Within LDA, CoB (Pnma) (-1% uniaxial strain along [100]) (remark: doubtful) is found to have an average DOS within approximately ±0.2 eV of the Fermi level of 0.146 states/eV per atom.

Within HSEsol, Sn3SSe5 (P3m1) is found to have a calculated lowest direct bandgap of 1.407 eV. As measured, Sn3SSe5 (alloy, P-3m1) has an optical gap of 1.41 eV (300 K, piezoreflectance).

C2HfTi (#186) was studied in PET-MAD-S 1.6 (machine-learned potential), where its enthalpy of formation equals -0.56 eV atom⁻¹.

AuCa2N (#225) (P = 5 GPa) was studied in r²SCAN, where its m_h* (harmonic average over directions) equals 0.245 m_0.

Within LDA, BaZrS3 (P63/mmc) is found to have an enthalpy of formation of -1.94 eV atom⁻¹.

K2Mg3Ga3 (R3m) was studied in PET-MAD-S 1.6 (machine-learned potential), where its frequency of the lowest Γ-point optical mode (negative values denote imaginary frequencies) equals 62.25 cm-1.

AsAuO6Sn2 (#25) was studied in GGA-PBE, where its atomic volume equals 13.7 Å³ per atom.

C2SiTi (#186) ([0001] axis strained uniaxially by +0.8%) was studied in GGA-PBEsol, where its average transverse strain equals -0.218 %.

Within LDA, clinopyroxene GeMgO3 (#15) ([001] axis strained uniaxially by +2.4%) is found to have an electron band mass of 0.35 m_0.

C15 Bi2K (biaxial ε_∥ = +2.4%, (001) plane) was studied in r²SCAN (remark: doubtful: the k-mesh, or the interpolation on it, may be too coarse), where its mass density equals 6.928 g/cm3, its mean distance to the closest neighbouring atom equals 3.518 Å, its shortest bond length from K to its first coordination sphere equals 3.852 Å, its maximum first-shell bond length around potassium equals 4.147 Å and its lattice strain Δd/d_0 of the (001) planes equals -3.778 %.

Mg2O3Zn (#139) was studied in GW (G0W0@PBE), where its calculated lowest direct bandgap equals 5.315 eV.

Within MACE-MPA-0 (machine-learned potential), cubic O3SrTi (#221) (biaxial ε_∥ = -3%, (001) plane) is found to have a strain energy of 26.57 meV/atom and an average in-plane normal stress (+ tensile, − compressive) of -12.30 GPa.